DFT results

formula	symmetry	system	functional	remark	result	measured
Ru12LaB6	R-3m, No. 166	-	HSE06 hybrid DFT	-	ΔHf -0.31 eV atom⁻¹	-
Pd3Rh2	R-3m, No. 166	ε_[1-100] = +0.8%, uniaxial	TPSS	-	density of states within about 0.2 eV of the Fermi energy 1.747 states/eV per atom	-
Y3PSb2	P-3m1, No. 164	-	AM05	-	lowest q = 0 optical phonon frequency ν_opt (minus sign if imaginary) 94.22 cm⁻¹	-
MoTi4	I4/m, No. 87	+1.5% uniaxial deformation along [100], cell otherwise fixed	r2SCAN meta-GGA	-	calculated bandgap 0.00 eV	-
Y4Ac2O8IBr	I4/mmm, No. 139	-	r2SCAN meta-GGA	-	volume 19.5 Å3/atom	-
HgBr2 (mercury(II) bromide)	Cmc2_1, No. 36	3 GPa	r2SCAN meta-GGA	-	calculated bandgap 2.09 eV	HgBr2 (Cmc21) at ambient pressure: band gap = 3.3 eV
C40 VSi2	P6222	-2% uniaxial strain along [0001]	r2SCAN meta-GGA	-	a-axis lattice constant 4.550 Å; c 6.196 Å; mass density 4.804 g/cc; ⟨dNN⟩ 2.439 Å; shortest V–neighbor distance in the first coordination shell 2.457 Å; distance from vanadium to the furthest atom in its first coordination sphere 2.660 Å	unstrained VSi2 (hexagonal, P6222): a = 4.571 Å, density = 4.7 g/cm³
Pt3Nb	Pm-3m, No. 221	-	r2SCAN meta-GGA	-	bulk elastic modulus 269 GPa	-
In5Cu2	C2/m, No. 12	-	DFT-LDA	-	density of states within about 0.2 eV of the Fermi energy 0.405 states/eV per atom	-
Mg2ZrAu2Ga2	R-3m	-	r2SCAN meta-GGA	-	density of states within about 0.2 eV of the Fermi energy 0.386 states/eV per atom	-
IrRu	P-3m1, No. 164	ε_biax = -2% in the (0001) plane	WC	doubtful: the average over energy may be far from the value at the Fermi level itself, and can even change the other way	density of states within about 0.2 eV of the Fermi energy 0.892 states/eV per atom	-
TiHfCl6	Fm-3m, No. 225	-	r2SCAN meta-GGA	-	mass density 3.040 g/cc; ⟨dNN⟩ 2.446 Å; a-axis lattice constant 9.863 Å; mean distance between the chlorine site and the 2 closest atoms 2.466 Å	-
Cd4ZnSTe4	R3m	-	DFT (PBEsol)	-	lowest q = 0 optical phonon frequency ν_opt (minus sign if imaginary) 21.59 cm⁻¹	-
GaCdTiMg	Pmmm, No. 47	-	DFT (PBEsol)	-	bulk elastic modulus 87 GPa	-
CoHf5	Cmmm, No. 65	lattice parameters set to Nb5Co values	r2SCAN meta-GGA	-	⟨dNN⟩ 2.669 Å; mean distance between the hafnium site and the 14 closest atoms 2.996 Å	-
AgPd2La2	Cmmm, No. 65	-	MACE-MPA-0 (machine-learned potential)	-	bulk elastic modulus 57 GPa	-
MnAgNaTe2	Cm, No. 8	0.5 GPa	r2SCAN meta-GGA	-	net spin moment 0.00 μ_B/atom	-
WSnSe4	C2/m, No. 12	-	r2SCAN+rVV10	-	volume 24.3 Å3/atom	-
Co4La2SiGeN2	Amm2, No. 38	without spin polarization	r2SCAN meta-GGA	-	volume 14.1 Å3/atom	-
Ag3Ta5	C2/m, No. 12	ε_biax = +0.8% in the (010) plane	DFT-LDA	-	density of states within about 0.2 eV of the Fermi energy 0.864 states/eV per atom	-
CuCo5MoTa	P4/mmm, No. 123	-	r2SCAN+rVV10	-	density of states within about 0.2 eV of the Fermi energy 0.314 states/eV per atom; spin polarisation of the electronic states near the Fermi level -13.67 %; highest spin moment of any atom 0.943 μB	-
CsS3I	R3m, No. 160	-	DFT (PBEsol)	-	directional harmonic mean hole mass ⟨1/mh*⟩⁻¹ 2.091 m_0	-
HfNbS4	P2/m	-	rVV10	-	ΔHf -1.38 eV atom⁻¹	-
Al2PtCo	P2_1, No. 4	ε_[100] = -0.75%, uniaxial	HSE06 hybrid DFT	-	calculated bandgap 0.00 eV	-